First-principles data

With r2SCAN+U+rVV10, we obtain for rutile VO2 (P42/mnm) a volume of 9.8 Å³ per atom. Experiment gives it a volume of 9.77 Å³/atom (diffraction).
Calculations on V4S3Cl2 (R3m) with r²SCAN yield a volume of 18.0 Å³ per atom.
With r2SCAN+rVV10, we obtain for magnesium nickel antimonide (MgNiSb) (Pnma) a volume of 18.1 Å³ per atom.
With r²SCAN, we obtain for intermetallic LaIr₄Pb (F4̄3m) a volume of 18.7 Å³ per atom.
With r2SCAN+rVV10, we obtain for LiGaGeSe₄ (I4̄) a volume of 24.8 Å³ per atom.
Calculations on intermetallic TmAg₄Al (P6₃mc) with r²SCAN yield a volume of 18.5 Å³ per atom.
With GGA-PBE, we obtain for KO (potassium peroxide) (P6̄2m) a volume of 18.9 Å³ per atom. Experimentally, KO (Cmce) has a volume of 19.10 Å³/atom (diffraction).
Calculations on Fe₃(PO₄)₂ (iron(II) phosphate) (P2₁/c) with r2SCAN+U yield a volume of 13.4 Å³ per atom. As measured, it has a volume of 11.57 Å³/atom (diffraction).
Calculations on titanium vanadium fluoride (TiVF₆) (Fm3̄m) with GGA-PBE yield a volume of 15.0 Å³ per atom.
With r2SCAN+rVV10, we obtain for CaZrF₆ (calcium hexafluorozirconate) (Pmn2₁) a volume of 11.7 Å³ per atom.
With r²SCAN, we obtain for technetium aluminum carbide (Tc₃AlC) (Pm3̄m) a volume of 13.2 Å³ per atom.
Calculations on manganese cobalt germanide (Mn₄CoGe₄) (Pmm2) with r²SCAN yield a volume of 15.4 Å³ per atom.
With r²SCAN, we obtain for intermetallic KGdPd₄ (F4̄3m) a volume of 19.1 Å³ per atom.
Calculations on sodium niobium oxide (Na₃Nb₂O₄) (R3̄m) with r²SCAN yield a volume of 12.5 Å³ per atom.
Calculations on intermetallic Th₄Pa₃Ru₃ (P6₃mc) with r²SCAN yield a volume of 25.4 Å³ per atom.
With r2SCAN+rVV10, we obtain for barium zinc chloride (BaZnCl₄) (Pnna) a volume of 27.9 Å³ per atom. Measurements on BaZnCl4 (Pbcn) find a volume of 28.37 Å³/atom (diffraction).
With optB86b-vdW, we obtain for WSb2O6 (Fmm2) a volume of 13.9 Å³ per atom. Experiment gives WSb2O6 (P-1) a volume of 14.04 Å³/atom (295 K, diffraction).
With r2SCAN+rVV10, we obtain for rubidium zinc antimonide (RbZnSb) (C2/m) a volume of 33.8 Å³ per atom.
With GGA-PBE, we obtain for magnesium vanadium oxide (Mg₇V₂O₉) (P3̄1m) a volume of 9.7 Å³ per atom.
Calculations on LaYNiMnO₆ (Pc) with r²SCAN yield a volume of 11.2 Å³ per atom.
With r²SCAN, we obtain for intermetallic Zr₂RuIn₈ (P4/mmm) a volume of 21.9 Å³ per atom.
With r²SCAN, we obtain for Li₂NiF₄ (lithium tetrafluoronickelate(II)) (P1) a volume of 10.0 Å³ per atom.
With r2SCANh, we obtain for defect chalcopyrite cadmium gallium telluride a volume of 32.7 Å³ per atom. Experiment gives it a volume of 31.32 Å³/atom (diffraction).
With r2SCAN+rVV10, we obtain for Sr₅Pb₂S₂I₁₀ (P3m1) a volume of 40.1 Å³ per atom.
Calculations on intermetallic Zr₆FeSn₂ (P6̄2m) (spin polarisation off) with r²SCAN yield a volume of 21.4 Å³ per atom.
Calculations on LiNiF4 (C2) with r2SCAN+U yield a volume of 10.4 Å³ per atom.
With GGA-PBE, we obtain for scandium aluminum oxide (Sc₃AlO₆) (R3) a volume of 11.0 Å³ per atom.
With r2SCANh, we obtain for zinc blende magnesium selenide a volume of 26.2 Å³ per atom.
With r²SCAN, we obtain for copper scandium aluminum sulfide (Cu₂ScAlS₄) (I4̄) a volume of 19.6 Å³ per atom.
With r²SCAN, we obtain for intermetallic IrAgIn₄ (I4/mcm) a volume of 21.2 Å³ per atom.
With r2SCAN+rVV10, we obtain for potassium iridium telluride (K₂Ir₃Te₆) (R3̄) a volume of 29.7 Å³ per atom.
Calculations on cobalt rhodium selenide (CoRh₂Se₄) (C2/m) with r²SCAN yield a volume of 18.6 Å³ per atom.